| Crystal | Symmetry | Case | expt. | Method | Remark | Highest zone-center phonon [cm⁻¹] |
|---|---|---|---|---|---|---|
| In3 P2 Sb1 | I4̄m2 | - | In3 P2 Sb1 (alloy, F-43m): highest zone-centre phonon = 295 cm⁻¹ (film, room-temperature Raman scattering) | MACE-MPA-0 (machine-learned potential) | without LO-TO splitting | 298 |
| Na4LiBr5 | I4/mmm | +0.5% uniaxial strain along [001] | - | DFT (PBE) | without LO-TO splitting | 223 |
| Cu2 Se1 Te1 | P6̄m2 | biaxial ε∥ = -1%, (0001) plane | - | revPBE | without LO-TO splitting | 156 |
| NbMoN2 | P-3m1 | - | - | PET-OMat-S (machine-learned potential) | without LO-TO splitting | 512 |
| B1 In1 Sb2 | P4̄m2 | biaxial ε∥ = +1%, (001) plane | - | DFT (PBE) | without LO-TO splitting | 464 |
| Ag1 Sn1 | Pm3̄m | in the AgPb lattice | - | DFT (PBE) | without LO-TO splitting | 55 |
| alpha-Mg | - | biaxial ε∥ = -1.5%, (101̄0) plane | unstrained Mg (hcp, P63/mmc): highest zone-centre phonon = 7.23 THz (290 K, Γ3+ mode, from force-constant fit to measured phonon data) | PBE+D3(BJ) | without LO-TO splitting | 295 |
| Ge1 O8 Ti3 | P312 | -1.5% axial strain in the [0001] direction | - | GFN1-xTB (tight binding) | without LO-TO splitting | 905 |
| Hg4 Se1 Te3 | P3m1 | - | - | DFT (PBEsol) | without LO-TO splitting | 160 |
| C3 Ge1 Pb3 Sn1 | R3m | - | - | PET-OMAD-S (machine-learned potential) | without LO-TO splitting | 591 |
| O5 Sn1 W1 | I4mm | - | - | MACE-MPA-0 (machine-learned potential) | without LO-TO splitting | 929 |
| Co2 Ge1 Pd2 Si1 | P6̄m2 | - | - | PET-OMat-S (machine-learned potential) | not the ground state; without LO-TO splitting | 313 |
| C2 Si1 Ti1 | P3m1 | +2% biaxial strain parallel to (0001), zero out-of-plane strain | - | r2SCAN meta-GGA | without LO-TO splitting | 814 |
| S2 W1 | P6₃/mmc | biaxial ε∥ = +2.4%, (0001) plane | S2 W1 (P63/mmc): highest zone-centre phonon = 438 cm⁻¹ (at 300 K, by infrared reflectance, on a pressed pellet) | PET-OMat-S+D3(BJ) (machine-learned potential) | without LO-TO splitting | 428 |
| Al1 In1 P1 Sb1 | Pmm2 | +1.5% [010]/[100] shear strain | - | DFT (PBE) | without LO-TO splitting | 350 |
| Bi1 Cl2 Li1 S1 | Cmcm | - | - | PBE+D3(BJ) | without LO-TO splitting | 473 |
| PbSnCTe | R3m | - | - | rVV10 | without LO-TO splitting | 526 |
| Ga4 N1 Sb3 | P4̄3m | - | - | DFT (PBEsol) | without LO-TO splitting | 410 |
| marcasite-type RuP₂ | - | biaxial ε∥ = +1.5%, (100) plane | - | CHGNet 0.3.0 (machine-learned potential) | doubtful: it relaxed to a cell whose proportions differ from the given one's by over 8%; without LO-TO splitting | 247 |
| Sr2SbNbO6 | I4/m | - | - | MACE-MPA-0 (machine-learned potential) | without LO-TO splitting | 690 |
| Li2CoCl4 | Cmmm | - | - | DFT (PBE) | without LO-TO splitting | 361 |
| Ge7 Si1 | Amm2 | +4.5% [001]/[100] shear strain | - | Tersoff (force field) | without LO-TO splitting | 428 |
| K5NaSe3 | P-62m | - | - | PET-OMAD-S (machine-learned potential) | without LO-TO splitting | 243 |
| Bi2 S1 Te2 | - | 2D sheet | - | PET-OMat-S (machine-learned potential) | without LO-TO splitting | 225 |
| Al1 Ga1 In2 Sb4 | Pm | - | - | PET-OMAD-S (machine-learned potential) | without LO-TO splitting | 298 |
| C | - | sheet, -1.5% uniaxial strain along a shortest lattice vector | - | LCBOP (force field) | without LO-TO splitting | 1590 |
| As1 O3 Tl3 | R3m | - | - | DFT (PBEsol) | without LO-TO splitting | 635 |
| Al1 As6 Ga5 | Cm | - | - | GFN1-xTB (tight binding) | without LO-TO splitting | 325 |
| Li2SiO3 | Cmc21 | - | - | r2SCAN meta-GGA | without LO-TO splitting | 1036 |
| Nb1 O6 Sn1 Sr2 | P4/mmm | - | - | SevenNet-0 (machine-learned potential) | without LO-TO splitting | 617 |
| Hg2STe | P3m1 | - | - | Stillinger-Weber (force field) | without LO-TO splitting | 329 |
| P2 Te1 | P6₃/mmc | - | - | DFT (PBE) | without LO-TO splitting | 472 |